Li<sub>2</sub>NCl (P-6m2) / PET-MAD-S 1.6 (machine-learned potential) / atomic volume: 12.9 A^3/atom
indium monotelluride (Pnnm) / DFT (LDA) / atomic volume: 29.5 A^3/atom [experimental value: InTe (Fm-3m): volume = 29.22 Å³/atom (diffraction)]
Ta-W compound TaW<sub>2</sub> (Fmmm) / DFT (PBEsol) / atomic volume: 16.2 A^3/atom
BaSr2P2O8 (R-3m) / SevenNet-l3i5+D3(BJ) (machine-learned potential) / atomic volume: 13.4 A^3/atom
palladium nickel germanide PdNiGe<sub>4</sub> (R-3m) / DFT (r2SCAN) / atomic volume: 16.7 A^3/atom
dicobalt silicide (P6<sub>3</sub>/mmc) / DFT (LDA) / atomic volume: 10.1 A^3/atom [experimental value: Co2Si (Pnma): volume = 10.89 Å³/atom (diffraction)]
Mg<sub>3</sub>BIn (Pm-3m) / MACE-MPA-0 (machine-learned potential) / atomic volume: 19.4 A^3/atom
sodium scandium tetrafluoride (P-6), biaxial ε<sub>∥</sub> = -1%, (11-20) plane / PET-OMat-S (machine-learned potential) / atomic volume: 11.0 A^3/atom [experimental value: unstrained NaScF4 (P31): volume = 12.50 Å³/atom (293 K, diffraction)]
mercury palladium oxide HgPdO<sub>2</sub> (Pmna) / DFT (PBE) / atomic volume: 15.3 A^3/atom
β-gallium selenide, biaxial ε<sub>∥</sub> = -0.8%, (0001) plane / PBE+D3(BJ) / atomic volume: 24.1 A^3/atom [experimental value: unstrained GaSe (P63/mmc): volume = 24.24 Å³/atom (diffraction)]
Zr-Ti compound ZrTi (Pm-3m), under an applied pressure of 5 GPa / EAM (force field) / atomic volume: 19.3 A^3/atom
Ge<sub>3</sub>Si<sub>2</sub>C<sub>3</sub> (Pm), biaxial ε<sub>∥</sub> = +2.4%, (100) plane / MACE-MPA-0 (machine-learned potential) / atomic volume: 14.2 A^3/atom